Simulation summary

NH4At (No. 44) (+1% (001) biaxial strain) was studied in N12, where its wavenumber of the lowest-lying optical phonon at the Brillouin zone centre (negative if imaginary) equals 68.56 cm⁻¹, its ε_∞ (isotropic average) equals 2.992 and its long-wavelength refractive index n_∞ averaged over polarisation directions equals 1.730.

Hf2InC MAX phase (P63/mmc) (at 16 GPa) was studied in r2SCAN, where its cell length a equals 3.214 Å, its c-axis lattice parameter equals 14.32 Å, its ρ_calc equals 12.54 g/cm^3, its average nearest-neighbor distance ⟨d_NN⟩ equals 2.414 Å, its min. Hf–1NN distance equals 2.217 Å and its longest Hf bond length in the first coordination shell equals 2.217 Å. In experiments on Hf2InC (P63/mmc) at ambient pressure, a = 3.304 Å (powder, X-ray diffraction) and the density is 11.57 g/cm³ (theoretical density from lattice parameters).